With DFT-LDA, we obtain for the (11-20) surface plane of ordered Ga0.5Sc0.5N in R3m (5.0 Å slab) a calculated VBM–CBM gap of 1.16 eV.
With GLLB-SC, we obtain for Ba4Sn3PbS8 in P1 a calculated VBM–CBM gap of 2.92 eV.
With PBE0, we obtain for YInSc4Al4N10 in P-1 a calculated VBM–CBM gap of 2.90 eV.
Calculations on KLiTaNbO6 in C2 with hybrid DFT (HSE06) yield a calculated VBM–CBM gap of 5.39 eV.
With PBE0, we obtain for GaAl3PSb3 in Amm2 a calculated VBM–CBM gap of 1.49 eV.
With HSE06@PBE, we obtain for the (101) surface plane of ZnGa2S4 (zinc thiogallate) in I-42m (18.6 Å slab) a calculated VBM–CBM gap of 3.01 eV.
Calculations on the (100) surface plane of LaSi2NbO8 in I-4m2 (10.3 Å slab) with DFT (PBEsol) yield a calculated VBM–CBM gap of 2.52 eV.
With PBE+D3(BJ), we obtain for the (001) surface plane of ordered In0.5Ga0.5Bi in P-4m2 (14.3 Å slab) a calculated VBM–CBM gap of 0.00 eV.
Calculations on the (110) surface plane of AgO4I in I-42m (7.4 Å slab) with HSE06@PBE yield a calculated VBM–CBM gap of 2.16 eV. In the lab, bulk AgO4I (I41/a) shows a band gap of 1.69 eV (direct).
Calculations on the (11-20) surface of In2CS in R3m (5.8 Å film) with DFT (PBE) yield a calculated VBM–CBM gap of 0.40 eV.
Calculations on the (001) surface of YNbO4 in P2/c (8.0 Å film) with PBE0@PBE yield a calculated VBM–CBM gap of 6.26 eV. In experiments on bulk YNbO4 (monoclinic fergusonite, C2/c), the band gap is 4.55 eV (powder, UV-vis diffuse reflectance).
With DFT (PBE), we obtain for the (100) surface of HfPtSi2 in Pmn21 (4.1 Å film) a calculated VBM–CBM gap of 0.00 eV.
Calculations on a nanosheet of ordered W0.5Mo0.5Te2 in C2/m (1L) with HSE06@PBE yield a calculated VBM–CBM gap of 1.60 eV.
Calculations on a nanosheet of BiSbSTe2 with r²SCAN+rVV10 yield a calculated VBM–CBM gap of 0.99 eV.
Calculations on Na2LiN3O6 in Imm2 with GW (G0W0 from PBE) yield a calculated VBM–CBM gap of 6.04 eV.
With HSE06@PBE, we obtain for a nanosheet of ordered GaSe0.5S0.5 in P3m1 (2 layers thick) a calculated VBM–CBM gap of 2.46 eV.
Calculations on the (11-20) surface of WN2 in P-6m2 (7.2 Å film) with HSEsol (remark: doubtful: the step to a band edge, which was taken from another method's bands, may not hold here) yield a calculated VBM–CBM gap of 0.00 eV.
With DFT (PBE), we obtain for the (100) surface plane of NiCu2 in C2/m (3.8 Å slab) a calculated VBM–CBM gap of 0.00 eV.
Calculations on YGaO3 in R-3c with DFT (r2SCAN) yield a calculated VBM–CBM gap of 4.82 eV.
With GLLB-SC, we obtain for β-AlGaO3 a calculated VBM–CBM gap of 6.10 eV. Experimentally, AlGaO3 (alloy, R-3c) has a band gap of 6.45 eV (film, XPS energy-loss onset).
Calculations on GeSiS2O2 in C2 with SCAN yield a calculated VBM–CBM gap of 3.07 eV.
Calculations on GaAlPN in I212121 with GW (G0W0 from PBE) yield a calculated VBM–CBM gap of 2.45 eV.
With DFT (PBEsol), we obtain for the (101) surface plane of ZnIn2 in I4/mcm (6.3 Å slab) a calculated VBM–CBM gap of 0.00 eV.
With DFT (PBEsol), we obtain for the (11-20) surface of InGaS3 in R3c (6.4 Å film) a calculated VBM–CBM gap of 1.31 eV. When bulk InGaS3 (P61) is measured, the band gap is 2.73 eV (imaging spectroscopic ellipsometry).
With WC, we obtain for the (0001) surface plane of hexagonal lanthanum oxide (18.1 Å slab) a calculated VBM–CBM gap of 3.90 eV. Experimentally, bulk La2O3 (P-3m1) has a band gap of 5.4 eV (single crystal, optical absorption edge).
With optB88-vdW, we obtain for AuPTeI in Pmc21 a calculated VBM–CBM gap of 0.00 eV.
Calculations on AlB5N6 in P-62m with r²SCAN+rVV10 yield a calculated VBM–CBM gap of 4.39 eV.
With DFT (PBE), we obtain for Sc2Cd2InGaC4 in I-42m a calculated VBM–CBM gap of 0.39 eV.
Calculations on a nanosheet of WVS4 in C2/m (2 layers thick) with optB88-vdW yield a calculated VBM–CBM gap of 0.00 eV.
With PBE0@PBE, we obtain for the (110) surface plane of ZnTe (zinc telluride) (10.9 Å slab) a calculated VBM–CBM gap of 3.13 eV. As measured, bulk ZnTe (F-43m) has a band gap of 2.26 eV (bulk).
Calculations on the (11-20) surface plane of AlB2P2As in P3m1 (8.7 Å slab) with PBE+D3(BJ) yield a calculated VBM–CBM gap of 0.52 eV.
Calculations on a sheet of α-SnSe in Pnma (2 layers) with SCAN yield a calculated VBM–CBM gap of 0.96 eV. Experiment gives SnSe (alpha phase monolayer, staggered black-phosphorus type, Pnma) a band gap of 2.12 eV (monolayer, film, 4.2 K, scanning tunneling spectroscopy).